crystal	symmetry	system	functional	remark	result	experiment
rhombohedral Ta2Cu2C	R-3m	-	BEEF-vdW	-	enthalpy of formation -0.16 eV per atom	-
C8H14O4	P1	at 0.5 GPa	rVV10	doubtful	average electron effective mass 5.75 mₑ	-
cubic TaMnCoAl	F-43m	+2.4% biaxial strain parallel to (110), zero out-of-plane strain	GAM	-	total energy per atom referenced to zero strain 20.80 meV per atom; mean in-plane stress σ∥ (positive = tensile) 10.73 GPa	-
orthorhombic NiPtSi2	Pmc2_1	-	TM	-	volume per atom 13.2 Å³ per atom	-
Zn3SnO	Pm-3m	-	HSE06	-	calculated electronic band gap 0.00 eV	-
triclinic C2H7N3O2	P-1	at a pressure of 2 GPa	rVV10	-	average electron effective mass 3.01 mₑ	-
trigonal Y3PtZn2	P-3m1	-	r2SCAN	-	calculated electronic band gap 0.00 eV	-
tetragonal ordered Sn0.5Si2.5N4	I-4	-	PBEsol	-	direction-averaged hole mass mh (harmonic mean) 1.306 mₑ; shear modulus (VRH average) 115.0 GPa; Young's modulus (Voigt–Reuss–Hill average) 296.5 GPa; elastic constant C11 335.3 GPa; elastic constant C12 191.1 GPa	-
monoclinic Zr2PdSi2	C2/m	-	PBEsol+DMFT	-	largest paramagnetic-state d-shell local moment at long times 0.014 Bohr magnetons; maximum instantaneous local moment of a d shell 0.780 Bohr magnetons; quasiparticle mass renormalization 1.004	-
orthorhombic NbN	Cmcm	-	r2SCAN	-	DOS within ~0.4 eV of EF 0.303 states/eV per atom	-
monoclinic Ca2NbN3	C2/c	ε_biax = -2% in the (010) plane	PBEsol	-	average electron effective mass 0.93 mₑ	-
hexagonal Na3Sc3Ga2N6	P-6	+1.6% biaxial strain parallel to (0001), zero out-of-plane strain	HSE06	-	calculated minimum direct band gap 1.054 eV	-
orthorhombic MoO3	Cmcm	-	rev-vdW-DF2	-	volume per atom 12.7 Å³ per atom	MoO3 (Pnma): volume = 12.69 Å³/atom (diffraction)
W18O49	P2/m	-0.75% biaxial strain in the (001) plane	r²SCAN+SOC	-	DOS within ~0.4 eV of EF 0.184 states/eV per atom; total energy per atom referenced to zero strain 2.415 meV per atom; mean in-plane stress σ∥ (positive = tensile) -3.919 GPa	-
tetragonal Co2ZrSi2	I4/mmm	ε_[100] = -3%, uniaxial	PBEsol+DMFT	-	largest paramagnetic-state d-shell local moment at long times 0.111 Bohr magnetons; maximum instantaneous local moment of a d shell 1.349 Bohr magnetons; quasiparticle mass renormalization 1.201	-
V5RhIn2	P-4m2	+1.5% shear strain between [100] and [001]	r2SCAN	-	DOS within ~0.2 eV of EF 0.624 states/eV per atom; total energy per atom referenced to zero strain 0.418 meV per atom; stress in shear 0.614 GPa	-
tetragonal Ni8Li	I4/mmm	-	PBEsol	-	enthalpy of formation 0.03 eV per atom	-
tetragonal LaPt2Si2	I4/mmm	-	PBEsol	-	calculated electronic band gap 0.00 eV	LaPt2Si2 (P4/nmm): band gap = 0 eV (a metal, no gap)
MnNi2In3	P4/mmm	at 6 GPa	r2SCAN	-	volume per atom 15.3 Å³ per atom	-
rhombohedral Ba2LaTaO6	R-3	-	HSE06	-	enthalpy of formation -3.25 eV per atom	-
tetragonal ordered Ba0.5Ca0.5AgTeF	P4mm	-	PET-MAD-S 1.6 (machine-learned potential)	-	shear modulus (VRH average) 21.01 GPa; Young's modulus (Voigt–Reuss–Hill average) 55.40 GPa; elastic constant C11 91.32 GPa; elastic constant C12 30.73 GPa; elastic constant C13 39.57 GPa; elastic constant C33 60.44 GPa	-
tetragonal FeCoNi2	I4/mmm	ε_biax = -2.4% in the (001) plane	r2SCAN	-	DOS within ~0.2 eV of EF 0.503 states/eV per atom; mean Fermi speed 4.512 10⁵ m/s; spin polarization near EF -48.04 %; maximum local spin moment 2.937 Bohr magnetons; total energy per atom referenced to zero strain 14.65 meV per atom; mean in-plane stress σ∥ (positive = tensile) -9.198 GPa	-
rhombohedral IrCo2Ni2Si10	R3m	at a pressure of 3 GPa	HSE06	-	calculated electronic band gap 0.00 eV	-
tetragonal ordered Sc0.8Ga0.2N	I4/m	-	MACE-MPA-0 (machine-learned potential)	-	min. optical phonon freq. at Γ (imag. as negative) 79.05 1/cm	-